Crystal & Space group & System & Functional & Remark & Result & experiment \\
\hline
tetragonal Cu$_2$ZnHfS$_4$ & P$\bar{4}$2m, tetragonal & - & hybrid DFT (HSE06) & - & calculated band gap 1.99 eV & - \\
TaPd$_2$Zn & - & film, in (110) orientation,, about 8 Å thick, with Co for the outermost Pd & DFT-PBEsol & - & net magnetization 0.11 Bohr magnetons per atom & - \\
CaLaPtSi & Pm & - & PET-OMAD-S (machine-learned potential) & - & formation energy from the elements -0.91 eV atom⁻¹ & - \\
trigonal NaAgCdSe$_2$ & P3m1, trigonal & (11$\bar{2}$0) face, 8.7 Å film & PET-MAD-S 1.6 (machine-learned potential) & - & surface energy σ 0.38 J/m^2 & - \\
orthorhombic SnSi$_5$C$_6$ & C222, orthorhombic & substitutional phosphorus on the carbon site (P$_{C}$) (next to 4 Si), 1 in 12 & DFT-PBEsol & doubtful & substitutional energy 1.58 eV & - \\
monoclinic Mg$_7$In & C2/m, monoclinic & neutral indium self-interstitial (In$_{i}$), 32-atom cell & hybrid DFT (HSE06) & - & electronic DOS in a window of about ±0.4 eV centered on the Fermi energy 0.343 states/eV per atom & - \\
tetragonal AgSn$_4$ & P4/nbm, tetragonal & (101) face, 8.8 Å film & r2SCAN+SOC & doubtful & electronic DOS in a window of about ±0.2 eV centered on the Fermi energy 0.342 states/eV per atom & - \\
cubic CoAl$_{12}$ & Im$\bar{3}$, cubic & (001) face, 11.1 Å film & DFT (r2SCAN) & - & mean NN distance 2.619 Å; slab thickness between the outermost nuclei 10.10 Å; shortest nearest-neighbor distance 2.492 Å & - \\
tetragonal BaPtIn$_3$ & I4mm, tetragonal & (100) face, 7.1 Å film & DFT-PBEsol & - & surface energy σ 0.81 J/m^2 & - \\
tetragonal CsRbH$_2$Cl$_4$ & I422, tetragonal & (100) face, 14.3 Å film & hybrid DFT (HSE06) & - & surface energy σ 0.07 J/m^2 & - \\
orthorhombic Nb$_5$Co & Cmmm, orthorhombic & (100) face, 9.1 Å film & MGGAC & - & work function Φ 4.53 eV & - \\
monoclinic ScBiO$_3$ & P2$_1$/c, monoclinic & (001) face, 7.5 Å film & HISS & - & conduction band minimum below the vacuum level 1.94 eV & - \\
monoclinic LaCu$_3$P$_2$ & C2/m, monoclinic & (100) face, 13.2 Å film & hybrid DFT (HSE06) & doubtful: it includes the strain energy of another functional's geometry & surface energy σ 1.50 J/m^2 & - \\
hexagonal NbNiB & P$\bar{6}$2m, hexagonal & substitutional titanium on the niobium site (Ti$_{Nb}$), 1 in 9 & hybrid DFT (HSE06) & doubtful: it includes the strain energy of another functional's geometry & substitutional energy -0.18 eV & - \\
Cd5S4Se & R-3m & (11-20) surface, 7.7 Å film & hybrid DFT (HSE06) & - & E$_{vac}$ − E$_{VBM}$ 5.66 eV & - \\
tetragonal Y$_2$Sc$_4$Sn$_3$O$_2$ & I4/mmm, tetragonal & (101) face, 8.5 Å film & r2SCAN+D3(BJ) & - & surface energy σ 1.40 J/m^2 & - \\
NaMnSi2O6 & C2/c & (110) surface, 12.6 Å film & DFT (r2SCAN) & - & E$_{vac}$ − E$_{VBM}$ 5.66 eV & - \\
monoclinic GaAl$_7$P$_7$As & Cm, monoclinic & substitutional germanium on the aluminum site (Ge$_{Al}$) (site 1 of 7), 1 in 14 & DFT (r2SCAN) & - & length of lattice vector a 25.47 Å; lattice constant b 3.896 Å; cell parameter along the c axis 6.741 Å; mean dopant–neighbour distance over the 4 closest atoms 2.423 Å; change in average atomic volume 0.117 % & - \\
monoclinic ordered Be$_2$Hf$_{0.5}$Zr$_{0.5}$ & C2/m, monoclinic & - & DFT-PBEsol & - & electronic DOS in a window of about ±0.4 eV centered on the Fermi energy 0.633 states/eV per atom; E$_{mix}$ (ref. Be$_2$Hf and Be$_2$Zr, both P6/mmm) 0.354 meV per atom & - \\
orthorhombic NaNpCO$_5$ & Pmn2$_1$, orthorhombic & - & DFT-PBEsol & - & calculated max. energy gap near E$_F$ 2.131 eV; calculated E$_{LUMO}$ − E$_{HOMO}$ 0.264 eV & - \\
L12 Fe$_3$Ge & - & substitutional copper on the iron site (Cu$_{Fe}$), 1 in 24 & DFT-PBEsol & - & electronic DOS in a window of about ±0.4 eV centered on the Fermi energy 0.922 states/eV per atom; spin polarisation in the vicinity of the Fermi level -51.63 %; total magnetization of the cell 46.99 Bohr magnetons; maximum site-projected spin moment 2.130 Bohr magnetons & - \\
RbCaVI4Cl2 & C2 & - & hybrid DFT (HSE06) & - & net magnetization 0.22 Bohr magnetons per atom & - \\
Al2SiO5 & Pnnm & Pb substituting for Al (5-fold site), 1 in 8 & DFT (r2SCAN) & - & total magnetization of the cell 1 Bohr magnetons; maximum site-projected spin moment 0.193 Bohr magnetons & - \\
orthorhombic MnGeN$_2$ & - & substitutional antimony on the germanium site (Sb$_{Ge}$), 1 in 8 & HISS & doubtful: the run may have ended in a false, metastable or unconverged electronic or spin state & calculated max. energy gap near E$_F$ 1.725 eV; calculated E$_{LUMO}$ − E$_{HOMO}$ 0.935 eV & undoped MnGeN2 (Pna21): band gap 2.5 eV (powder, diffuse reflectance) \\
rhombohedral LiInPb$_2$O$_6$ & R3, rhombohedral & neutral lead vacancy (V$_{Pb}$) (site 2 of 2), 30-atom cell & hybrid DFT (HSE06) & - & calculated max. energy gap near E$_F$ 0.232 eV; calculated E$_{LUMO}$ − E$_{HOMO}$ 0.000 eV; total magnetization of the cell 4 Bohr magnetons; maximum site-projected spin moment 0.751 Bohr magnetons & - \\
InBi & P4/nmm & S substituting for Bi, 1 in 16 & DFT-PBEsol & - & electronic DOS in a window of about ±0.4 eV centered on the Fermi energy 0.354 states/eV per atom & - \\
Ca2Pb & Pnma & (100) surface, 18.4 Å film & DFT (r2SCAN) & doubtful: it includes the strain energy of another functional's geometry & surface energy σ 0.62 J/m^2 & - \\
BaPtPd2 & C2/m & neutral Pd vacancy, 36-atom cell & DFT-PBEsol & - & electronic DOS in a window of about ±0.4 eV centered on the Fermi energy 0.668 states/eV per atom & - \\
orthorhombic MnRe$_3$Al$_2$ & Amm2, orthorhombic & - & SOGGA & - & electronic DOS in a window of about ±0.4 eV centered on the Fermi energy 0.520 states/eV per atom; E$_{mix}$ (ref. Mn$_2$Al and Re$_2$Al, both I4/mmm) 29.99 meV per atom & - \\
orthorhombic PdAg$_3$ & Pmmn, orthorhombic & (100) face, 11.6 Å film & BLYP & - & work function Φ 4.27 eV & - \\
trigonal ordered Mg$_{0.25}$Cd$_{0.75}$Se & P3m1, trigonal & neutral magnesium vacancy (V$_{Mg}$), 32-atom cell, from the pure elements & mBEEF & doubtful: it includes the strain energy of another functional's geometry & formation energy 5.10 eV & - \\
orthorhombic Cs$_2$TiP$_2$ & Ibam, orthorhombic & substitutional vanadium on the titanium site, 1 in 6 & r2SCAN+rVV10 & - & total magnetization of the cell 1 Bohr magnetons; maximum site-projected spin moment 0.814 Bohr magnetons & - \\